First-principles data

- AlB2-type BaGa₂ in P6/mmm, #191: optB88-vdW DOS near EF (about ±0.2 eV) 0.655 states/eV per atom, mean Fermi speed 2.866 10⁵ m/s
- vanadium niobium silicide (V₄NbSi₄) in I4/m, #87: PBEsol DOS near EF (about ±0.2 eV) 0.855 states/eV per atom
- W-Ir-Rh compound W₂IrRh in Cmmm, #65: LDA DOS near EF (about ±0.2 eV) 0.477 states/eV per atom, mean Fermi speed 6.882 10⁵ m/s
- ordered Si₀.₅Ge₀.₅ in R3, #146, at 2.5 GPa: GAM DOS near EF (about ±0.2 eV) 0.081 states/eV per atom
- Ti-Ta-W-Ag compound TiTaWAg in P4mm, #99: r2SCAN DOS near EF (about ±0.2 eV) 0.949 states/eV per atom, mean Fermi speed 3.338 10⁵ m/s, free-carrier plasma energy averaged over all directions 4.521 eV, in-plane Drude plasma frequency 4.276 eV, Drude ħω_p (c-axis component) 4.976 eV, bulk resistivity × MFP, directional mean 9.460 10⁻¹⁶ Ω m²
- KRhF6 in R-3, at 20 GPa: PBEsol+SOC DOS near EF (about ±0.2 eV) 0.592 states/eV per atom, maximum local spin moment 1.085 Bohr magnetons, highest atom-resolved orbital moment mL in absolute value 0.173 Bohr magnetons
- Ti-Rh-Zn compound Ti₂RhZn in Fm3̄m, #225: LAK DOS near EF (about ±0.2 eV) 0.974 states/eV per atom, mean Fermi speed 2.586 10⁵ m/s
- CV2 in P-3m1, +5.4% shear strain between [0001] and [1-100]: r2SCAN DOS near EF (about ±0.2 eV) 0.495 states/eV per atom, mean Fermi speed 2.758 10⁵ m/s, E(ε) − E(0) 3.932 meV per atom, shearing stress 0.885 GPa
- Mg-Sc-Cu compound Mg₂ScCu in F4̄3m, #216: r2SCAN DOS near EF (about ±0.2 eV) 0.545 states/eV per atom, mean Fermi speed 4.180 10⁵ m/s, free-carrier plasma energy averaged over all directions 3.850 eV, bulk resistivity × MFP, directional mean 16.39 10⁻¹⁶ Ω m²
- ZrPd3 in Pm-3m: optB86b-vdW DOS near EF (about ±0.2 eV) 0.421 states/eV per atom, mean Fermi speed 2.510 10⁵ m/s
- Ti-Ir compound Ti₅Ir in Cmmm, #65: HISS DOS near EF (about ±0.2 eV) 0.750 states/eV per atom
- vanadium niobium carbide (VNbC) in R3m, #160: PBEsol DOS near EF (about ±0.2 eV) 0.843 states/eV per atom, mean Fermi speed 2.743 10⁵ m/s, free-carrier plasma energy averaged over all directions 3.864 eV, in-plane Drude plasma frequency 3.748 eV, Drude ħω_p (c-axis component) 4.086 eV, bulk resistivity × MFP, directional mean 9.980 10⁻¹⁶ Ω m²
- Zr-Zn compound ZrZn₃ in Pm3̄m, #221: r2SCAN DOS near EF (about ±0.2 eV) 0.614 states/eV per atom, mean Fermi speed 4.644 10⁵ m/s, free-carrier plasma energy averaged over all directions 4.956 eV, bulk resistivity × MFP, directional mean 10.54 10⁻¹⁶ Ω m²
- Nb-W compound NbW₃ in Immm, #71: OFR2 DOS near EF (about ±0.2 eV) 0.378 states/eV per atom, mean Fermi speed 7.925 10⁵ m/s
- Sc-Ru-Ga compound ScRu₂Ga in Fm3̄m, #225, on the lattice of ScCu2Ga: PBEsol DOS near EF (about ±0.2 eV) 1.116 states/eV per atom, mean Fermi speed 3.399 10⁵ m/s, free-carrier plasma energy averaged over all directions 5.500 eV, bulk resistivity × MFP, directional mean 6.426 10⁻¹⁶ Ω m²
- Ti-Nb compound TiNb₃ in Immm, #71: HSE06 DOS near EF (about ±0.2 eV) 1.117 states/eV per atom, mean Fermi speed 4.233 10⁵ m/s
- Y-Ir-Cd compound Y₂Ir₂Cd in Immm, #71: HSE06 DOS near EF (about ±0.2 eV) 0.343 states/eV per atom
- Heusler NbCo2Al in Fm-3m, -0.8% biaxial strain in the (001) plane: HSE06 DOS near EF (about ±0.2 eV) 0.225 states/eV per atom, degree of spin polarisation around EF 18.21 %, maximum local spin moment 1.416 Bohr magnetons, E(ε) − E(0) 1.509 meV per atom, mean in-plane stress σ∥ (positive = tensile) -2.408 GPa [experiment: unstrained NbCo2Al (Fm-3m): ordered moment 0.67 μB (for Co)]
- Ba-Pd-Zn-In compound BaPdZnIn in R3m, #160, on the lattice of BaAuZnIn: r2SCAN+rVV10 DOS near EF (about ±0.2 eV) 0.534 states/eV per atom, mean Fermi speed 4.871 10⁵ m/s
- WAl in P-6m2, on the lattice of TiAl: optB88-vdW DOS near EF (about ±0.2 eV) 0.644 states/eV per atom, mean Fermi speed 6.118 10⁵ m/s
- calcium gallium nitride (Ca₃GaN₃) in P4/mmm, #123: HSEsol DOS near EF (about ±0.2 eV) 0.098 states/eV per atom, G_VRH 41.57 GPa, VRH Young's modulus 106.2 GPa, stiffness matrix element C11 154.5 GPa, stiffness matrix element C12 28.65 GPa, stiffness matrix element C13 48.77 GPa
- TaNbP2 in Pmm2: r2SCAN+SOC DOS near EF (about ±0.2 eV) 0.093 states/eV per atom
- magnesium platinum germanide (Mg₃Pt₃Ge) in R3̄m, #166, on the lattice of Mg3Rh3Ge: PBEsol DOS near EF (about ±0.2 eV) 0.386 states/eV per atom
- IrCuZnAl in I-4m2: HSE06 DOS near EF (about ±0.2 eV) 0.273 states/eV per atom, mean Fermi speed 9.065 10⁵ m/s, G_VRH 40.34 GPa, VRH Young's modulus 112.1 GPa, stiffness matrix element C11 235.3 GPa, stiffness matrix element C12 103.6 GPa
- hafnium titanium nitride (Hf₃TiN₃) in R3m, #160: PBEsol DOS near EF (about ±0.2 eV) 0.677 states/eV per atom
- Ru-Ga compound Ru₂Ga₃ in I4/mmm, #139: r2SCAN DOS near EF (about ±0.2 eV) 0.383 states/eV per atom, free-carrier plasma energy averaged over all directions 4.439 eV, in-plane Drude plasma frequency 4.814 eV, Drude ħω_p (c-axis component) 3.571 eV, bulk resistivity × MFP, directional mean 14.16 10⁻¹⁶ Ω m², bulk resistivity × MFP, basal plane 12.24 10⁻¹⁶ Ω m²
- hexagonal MnCoGe in P6₃/mmc, #194, +3% uniaxial strain along [11-20]: vdW-DF-cx DOS near EF (about ±0.2 eV) 0.768 states/eV per atom, degree of spin polarisation around EF -6.81 %, maximum local spin moment 2.476 Bohr magnetons, E(ε) − E(0) 7.973 meV per atom, tension-positive uniaxial stress 7.166 GPa [experiment: MnCoGe (hexagonal Ni2In-type, P63/mmc): ordered moment 2.4 μB (for Mn, NMR)]
- titanium magnesium carbide (Ti₃MgC) in Pm3̄m, #221, on the lattice of Ti3AlC: LDA DOS near EF (about ±0.2 eV) 0.578 states/eV per atom
- Ta3W2Ti in Cmm2: HISS DOS near EF (about ±0.2 eV) 0.751 states/eV per atom
- silver boride (Ag₂B) in P6₃/mmc, #194: LDA DOS near EF (about ±0.2 eV) 0.337 states/eV per atom
- Cs2NaZnF6 in Fm-3m, at 16 GPa: AM05 (remark: doubtful: the average over energy may be far from the value at the Fermi level itself, and can even change the other way) DOS near EF (about ±0.2 eV) 1.078 states/eV per atom
- GeSn₄C in Cm, #8, at 3 GPa: LDA DOS near EF (about ±0.2 eV) 0.135 states/eV per atom